Computed values

Crystal, Symmetry, System, Method, Remark, Result, observed
InGa2Al3P6 (indium gallium aluminum phosphide), P3m1, -, r2SCAN+D3(BJ)-ATM, doubtful: it includes the strain energy of another functional's geometry, formation energy -0.57 eV per atom, -
InGaO3, Cmc21, -, SCAN+rVV10, -, formation energy -1.93 eV per atom, -
PTO, Imma, -, DD-RSH-CAM, -, calculated band gap 3.40 eV, -
V-W compound VW3, Fm-3m, -, SOGGA, -, volume 14.9 Å³ per atom, -
GaAlAsSb, Pmc21, -, DFT-PBEsol, -, lowest optical phonon at the zone centre (negative if imaginary) 46.75 cm⁻¹, -
BaWS4, I41/a, -, rMS-RPBEl, -, volume 30.8 Å³ per atom, -
V-W compound V3W2, R-3m, -, PET-OMAD-S (machine-learned potential), -, formation energy -0.08 eV per atom, -
Nb-Pt compound Nb2Pt, I4/mcm, ε_biax = -1.6% in the (001) plane, HISS+SOC, -, calculated band gap 0.00 eV, "unstrained Nb2Pt (P42/mnm): band gap 0 eV (a metal, no gap)"
Ba-Pt-In compound BaPt4In, F-43m, -, DFT-r2SCAN, without LO-TO splitting, highest zone-center phonon frequency 193 cm⁻¹, -
TiGeO4, Pmn21, -, DFT-PBEsol, without LO-TO splitting, highest zone-center phonon frequency 805 cm⁻¹, -
Ti2GaN (titanium gallium nitride), R-3m, -, rev-vdW-DF2, -, formation energy -1.28 eV per atom, -
Ga4NAs3, Amm2, -, DFT-PBEsol, -, volume 19.5 Å³ per atom, -
PbSnO3, R3m, -, DFT-HSE06, -, volume 13.8 Å³ per atom, PbSnO3 (Fd-3m): volume 15.39 Å³/atom (diffraction)
LaHS2, P21/m, -, HISS, -, calculated band gap 3.75 eV, -
aluminum selenide, R-3, -, DFT-r2SCAN, without LO-TO splitting, highest zone-center phonon frequency 394 cm⁻¹, -
HgGa2S2Se2, C2, -, DFT-PBEsol, -, bulk modulus 39 GPa, -